Simulation summary

According to r2SCAN meta-GGA, trirutile LiV2F6 has a bulk modulus of 90 GPa.

At the r2SCAN meta-GGA level, Zr3Si in P42/n, No. 86 shows an elongation of the equilibrium shape of 1, a flatness of the equilibrium shape of 1.028, a share of the equilibrium shape on its main form of face of 24 %, a mean surface energy of the equilibrium shape of 1.91 J/m², a formation energy of a 5 nm particle of -0.292 eV per atom and a sphericity of the equilibrium shape of 0.97.

According to HSE06 hybrid DFT, OsSbS in P21/c, No. 14 has a calculated band gap of 1.9 eV. In the lab, OsSbS (P21/c) shows a band gap of 1.2 eV (powder, 300 K, handbook value).

According to r2SCAN meta-GGA, Ag2PdF5 in C2/c, No. 15 has a shear modulus of 15 GPa and a Young's modulus of 41 GPa.

At the r2SCAN+rVV10 level, AgInTe2 in I-42d shows a bulk modulus of 45 GPa. Experimentally, it has a bulk modulus of 34.01 GPa (powder).

According to r2SCAN+rVV10, CuCd2InS4 in I-42m, No. 121 has a shear modulus of 20 GPa and a Young's modulus of 56 GPa.

At the r2SCAN meta-GGA level, Nd2PtSi2 in C2/m shows a formation energy of -1.1 eV/atom.

According to derived from a search for surface states (r2SCAN), MgSn2O5 in Cmcm, No. 63 has a share of the crystal's semilocal gap that the face keeps of 97 %.

At the r2SCAN+rVV10 level, NaInTe2 in I4/mcm, No. 140 (elements: metals) shows an energy of the cheapest swap of two unlike atoms of 1.98 eV.

At the r2SCAN+rVV10 level, Ge4S9 in Pca21, No. 29 shows a shear modulus of 10 GPa and a Young's modulus of 25 GPa.

According to r2SCAN meta-GGA, Zr2SiN in P63/mmc, No. 194 has a formation energy of -1.2 eV/atom.

According to r2SCAN+rVV10, a (20-21) slab of α-Sc has a work function of 3.5 eV. Experiment gives Sc (hcp, P63/mmc) a work function of 3.5 eV.

According to r2SCAN meta-GGA, Ag2FeSnSe4 in I-4 has a net magnetic moment of 0.0 μB/atom.

At the r2SCAN meta-GGA level, CoV16Si7O56 in R-3, No. 148 shows a formation energy of -2.5 eV/atom.

At the r2SCAN meta-GGA level, cubic RuSe2 shows a formation energy of -0.5 eV/atom. In the lab, it shows a formation enthalpy of -160 kJ/mol (at 298 K, from decomposition pressures).

According to r2SCAN+rVV10, the (11-20) surface of PrZn in P63/mmc has a work function of 3.5 eV.

According to r2SCAN+rVV10, Tb2Au2In in P4/mbm has a bulk modulus of 95 GPa.

At the RPBE level, a (10-10) slab of Ti5Ga4 in P63/mcm, No. 193 (slab: large) shows an adsorption energy of N by RPBE of -2.77 eV.

According to r2SCAN meta-GGA, Sm3AuO6 in P-1, No. 2 has a volume of 14 Å³/atom. In experiments on Sm3AuO6 (P-1), the volume is 14.46 Å³/atom (diffraction).

At the r2SCAN meta-GGA level, ZrCo4Ga3 in P4/mmm shows a formation energy of -0.3 eV/atom.

According to r2SCAN+rVV10, Sm2(CN2)3 in C2/m, No. 12 has a formation energy of -1.0 eV/atom.

At the r2SCAN meta-GGA level, a (100) slab of LiSc4O5 in I4/m, No. 87 shows a work function of 3.3 eV.

According to r2SCAN+rVV10, Ba2Ag2Te3 in R-3m has a formation energy of -1.2 eV/atom.

At the DD-r2SCANH with spin-orbit coupling level, KLu2CuS4 in Cmcm shows a calculated band gap of 2.4 eV.

At the r2SCAN+rVV10, against HSE06's band edges level, interstitial H in MgHgTe2 in R3m shows a defect's deepest level, from the nearer band edge of 0.14 eV, a defect's donor level, below the conduction-band bottom of 0.14 eV, a defect's acceptor level, above the valence-band top of 0.88 eV and a formation energy of interstitial H⁺ at the valence-band top of 0.95 eV.

At the r2SCAN meta-GGA level, Na5Ag3S4 in Pccm shows a density of 3.50 g/cm³, an energy above competing phases of 27 meV/atom and a cohesive energy of 3.01 eV/atom.

At the r2SCAN meta-GGA level, a (112) slab of HfNi2Si3 in I4/mmm, No. 139 (spin polarization neglected) shows a work function of 4.4 eV.

According to r2SCAN+rVV10, CoIn8Ga7Sb16 in I-42m has a formation energy of -0.1 eV/atom.

At the r2SCAN meta-GGA level, a (110) slab of AuZnGa in F-43m, No. 216 shows a work function of 4.4 eV.

At the r2SCAN meta-GGA level, Co24Ni5 in I-43m, No. 217 shows a bulk modulus of 211 GPa.

At the r2SCAN+U, scaled to measurement level, Na2MgGeO4 in Pc, No. 7 shows an energy of Mn²⁺'s emission from r2SCAN+U of 2.53 eV.

According to HSE06 hybrid DFT, Sr5Au2O8 in I4/mmm, No. 139 has a calculated band gap of 3.0 eV.